Computed values

compound & space group & system & method & remark & result & measured \\
\hline
BeZn3O4 & I-42m & - & HSE06 & - & calculated minimum direct band gap 3.261 eV & - \\
NaCaLaBr6 & P3 & - & HISS & - & me* 1.09 m_e & - \\
PbZn3S2Se2 & Pm & - & HSE06 & without LO-TO splitting & highest-frequency Γ mode without LO–TO splitting 322 1/cm & - \\
ZrSnO4 & Cmmm & 4 GPa & G0W0+BSE & - & BSE refractive index at 589 nm 2.072 & - \\
BeHf & Cmcm & - & SCAN & - & E_f -0.1 eV per atom & - \\
Ba3Sr2N2S2 & Cm & - & PBEsol & - & volume per atom 27 Å³ per atom & - \\
MgHgZn2Te4 & P-4m2 & - & AM05 & doubtful: it includes the strain energy of another functional's geometry & E_f -0.4 eV per atom & - \\
RuNiCuAl3 & P4mm & - & r2SCAN & - & N(E) within ~0.2 eV of EF 0.367 states/eV per atom & - \\
vanadium diselenide & R3m & - & r2SCAN+D3(BJ) & - & volume per atom 20 Å³ per atom & - \\
Nb3Mo2WB6 & C2 & - & r2SCAN & without LO-TO splitting & highest-frequency Γ mode without LO–TO splitting 686 1/cm & - \\
TaAl2 & P4/mmm & - & vdW-DF3-opt2 & - & volume per atom 21 Å³ per atom & - \\
POCl & P4/nmm & - & HSE06+D3 & - & volume per atom 15 Å³ per atom & - \\
V7Cu & Im-3m & - & r2SCAN & - & intrinsic resistivity at 300 K 56 μΩ·cm & - \\
BaSi2 & P6/mmm & -3% biaxial strain in the (11-20) plane & PBEsol & - & calculated band gap 0.0 eV & unstrained BaSi2 (orthorhombic): band gap = 1.3 eV (polycrystal, resistivity vs temperature) \\
Y2ScAg & P4mm & on the lattice of Y2ScZn & HSEsol & - & calculated band gap 0.0 eV & - \\
LuInV2O8 & I-4 & - & PBEsol+SOC & - & calculated band gap 2.0 eV & - \\
InGaBP3 & Imm2 & - & PBEsol & - & polycrystalline transverse sound velocity 3.479 km/s; Debye characteristic temperature from elastic data 436.0 K & - \\
Sr2Bi2O2Te3 & C2/m & - & HISS & - & calculated minimum direct band gap 1.796 eV & - \\
Ta2Au & I4/mcm & - & r2SCAN & - & calculated density 17.06 g/cm^3; average nearest-neighbour interatomic distance 2.684 angstrom; unit-cell edge length a 6.511 angstrom; lattice constant c 5.133 angstrom; Ta-site bond length averaged over the 15 nearest neighbours 3.145 angstrom & - \\
BeZnTe2 & R3m & +4.5% biaxial strain in the (0001) plane & GLLB-SC & - & calculated minimum direct band gap 2.286 eV & - \\
H2Hg2O3 & P-3m1 & - & vdW-DF-cx & - & N(E) within ~0.2 eV of EF 0.254 states/eV per atom; G_Hill 7.45 GPa; Hill-averaged Young's modulus 21.48 GPa; C11 97.80 GPa; C12 63.69 GPa; C13 41.01 GPa & - \\
Hf5In & P4/mmm & - & r2SCAN & - & calculated density 12.60 g/cm^3; average nearest-neighbour interatomic distance 3.055 angstrom; unit-cell edge length a 3.679 angstrom; lattice constant c 9.805 angstrom; Hf-site bond length averaged over the 14 nearest neighbours 3.269 angstrom & - \\
Ga4P2AsSb & P3m1 & uniaxial strain ε = -1% along [1-100] & PET-OMat-S (machine-learned potential) & without LO-TO splitting & highest-frequency Γ mode without LO–TO splitting 343 1/cm & - \\
palladium ditelluride & Pnnm & - & r2SCAN & - & calculated density 7.730 g/cm^3; average nearest-neighbour interatomic distance 2.761 angstrom; unit-cell edge length a 5.527 angstrom; lattice parameter b 6.765 angstrom; lattice constant c 4.155 angstrom; Pd-site bond length averaged over the 6 nearest neighbours 2.768 angstrom & PdTe2 (Cd(OH)2 (C6) type, P-3m1): density = 8.3 g/cm³ (single crystal, X-ray density) \\
SrMnIrAs2 & F222 & - & WC & - & N(E) within ~0.4 eV of EF 0.535 states/eV per atom; highest spin magnetic moment among all atomic sites 2.354 μ_B & - \\
Li4Sr3Ge2N6 & C2/m & - & HSE06 & - & volume per atom 13 Å³ per atom & volume = 12.94 Å³/atom (diffraction) \\
LaMo2Si2C & P4/mmm & uniaxial strain ε = +2.4% along [110] & PBEsol & - & volume per atom 16 Å³ per atom & - \\
WPtCu & I4mm & - & r2SCAN+rVV10 & - & volume per atom 14 Å³ per atom & - \\
ordered Sn0.1Ge0.3Si0.6 & I-4m2 & - & GFN1-xTB (tight binding) & doubtful: the gap is so narrow that the bands may be crossed or inverted & calculated band gap 0.1 eV & - \\
V2NbSb & Ama2 & - & LAK & - & N(E) within ~0.2 eV of EF 0.476 states/eV per atom & - \\
ordered Hf0.5Ti0.5Se2 & Pmn21 & - & r2SCAN & - & volume per atom 25 Å³ per atom & - \\
Na3H2F & P-3m1 & - & PBEsol+D3(BJ) & - & calculated minimum direct band gap 4.630 eV & - \\